Q: What does vdW-DF3-opt2 give for Sn$_{3}$S$_{3}$Se$_{2}$Te in P3m1?
A: The ΔE$_{f}$ is -0.36 eV/atom.

Q: What does DFT (PBEsol) give for Cd$_{2}$Si$_{2}$AsN$_{3}$ in C2?
A: The ΔE$_{f}$ is -0.40 eV/atom.

Q: What does DFT (LDA) give for Ba2Mg2As2O in I4/mmm (remark: doubtful: it includes the strain energy of another functional's geometry)?
A: The ΔE$_{f}$ is -1.55 eV/atom.

Q: What does r2SCAN+D3(BJ) give for Bi3AlSe6 in R3m?
A: The ΔE$_{f}$ is -0.51 eV/atom.

Task: estimate the hybrid DFT (HSE06) result for AlAuZnCa in Cmc2$_{1}$ (remark: doubtful: it includes the strain energy of another functional's geometry).
Answer: ΔE$_{f}$ -0.50 eV/atom

Task: estimate the DFT (PBEsol) result for NbCuAg in P63/mmc.
Answer: ΔE$_{f}$ 0.11 eV/atom

Task: estimate the DFT (PBEsol) result for GaB3As3Bi in P3m1.
Answer: ΔE$_{f}$ 0.29 eV/atom

Task: estimate the PET-OMAD-S (machine-learned potential) result for BeHgZnSe3 in Imm2.
Answer: ΔE$_{f}$ -0.52 eV/atom

Task: estimate the DFT (r2SCAN) result for Ga$_{4}$Se$_{3}$S$_{2}$ in C2/m.
Answer: ΔE$_{f}$ -0.52 eV/atom

Q: What does vdW-DF2 give for BiRbSe$_{2}$ in R$\bar{3}$m?
A: The ΔE$_{f}$ is -0.94 eV/atom.

Q: What does r2SCAN+rVV10 give for D019 Co$_{3}$Mo?
A: The ΔE$_{f}$ is 0.10 eV/atom.
When it is measured, the formation enthalpy is -21.2 kJ/mol (298 K, solid-electrolyte emf data).

Task: estimate the MS2 result for MgSb$_{2}$ in Pna2$_{1}$.
Answer: ΔE$_{f}$ -0.14 eV/atom

Q: What does DFT (r2SCAN) give for BiNi$_{4}$Dy$_{4}$Sb$_{3}$ in P$\bar{4}$3m?
A: The ΔE$_{f}$ is -0.81 eV/atom.

Q: What does DFT (r2SCAN) give for ZrZn in P4/nmm?
A: The ΔE$_{f}$ is -0.19 eV/atom.

Q: What does r2SCAN+D3(BJ) give for Ti$_{4}$AsPS$_{4}$ in P2/m?
A: The ΔE$_{f}$ is -1.39 eV/atom.

Q: What does MACE-MPA-0 (machine-learned potential) give for CdSnN2 in R-3m?
A: The ΔE$_{f}$ is 0.35 eV/atom.

Q: What does DFT (r2SCAN) give for aluminum orthophosphate in P2$_{1}$?
A: The ΔE$_{f}$ is -2.85 eV/atom.
When AlPO4 (hexagonal, P3121) is measured, the formation enthalpy is -1734 kJ/mol (298.15 K).

Q: What does DFT (PBEsol) give for Mg3PtZn2 in P4/mmm?
A: The ΔE$_{f}$ is -0.33 eV/atom.

Q: What does DFT (r2SCAN) give for BaAg2SiSe3S in Cm?
A: The ΔE$_{f}$ is -0.96 eV/atom.

Task: estimate the optB86b-vdW result for Pd$_{3}$TeSe$_{5}$ in R3 (remark: doubtful: it includes the strain energy of another functional's geometry).
Answer: ΔE$_{f}$ -0.30 eV/atom

Task: estimate the MS0 result for strontium aluminate in C2.
Answer: ΔE$_{f}$ -3.28 eV/atom
In the lab, SrAl2O4 (P21) shows a formation enthalpy of -2325 kJ/mol, or -3.442 eV/atom (298 K, Barin's thermochemical tables).

Q: What does DFT (r2SCAN) give for MgLaZnIn2 in I-4m2?
A: The ΔE$_{f}$ is -0.44 eV/atom.

Task: estimate the rVV10 result for Zr$_{3}$Nb in Pmm2 (remark: doubtful: it includes the strain energy of another functional's geometry).
Answer: ΔE$_{f}$ 0.11 eV/atom

Task: estimate the r2SCAN+SOC result for Cu$_{5}$AgAl$_{2}$ in P4/mmm.
Answer: ΔE$_{f}$ -0.12 eV/atom

Q: What does DFT (LDA) give for CoFI in P2$_{1}$/m (remark: doubtful: it includes the strain energy of another functional's geometry)?
A: The ΔE$_{f}$ is -0.89 eV/atom.

Q: What does PET-MAD-S 1.6 (machine-learned potential) give for Sr2Ca4TeSe5 in C2?
A: The ΔE$_{f}$ is -2.26 eV/atom.

Task: estimate the DFT (r2SCAN) result for BiAlZn$_{2}$O$_{6}$ in R3.
Answer: ΔE$_{f}$ -1.75 eV/atom

Q: What does PET-OMAD-S (machine-learned potential) give for Ga$_{2}$ScLa in Fm$\bar{3}$m?
A: The ΔE$_{f}$ is -0.56 eV/atom.

Task: estimate the DFT (LDA) result for dipotassium tellurate in I$\bar{4}$2m.
Answer: ΔE$_{f}$ -1.53 eV/atom

Q: What does DFT (LDA) give for AlWTi$_{2}$ in P4/mmm?
A: The ΔE$_{f}$ is -0.30 eV/atom.

Q: What does DFT (LDA) give for TaTi$_{2}$YO$_{8}$ in I$\bar{4}$m2?
A: The ΔE$_{f}$ is -3.40 eV/atom.

Task: estimate the DFT (r2SCAN) result for In$_{3}$BSbPAs$_{2}$ in Cm.
Answer: ΔE$_{f}$ -0.02 eV/atom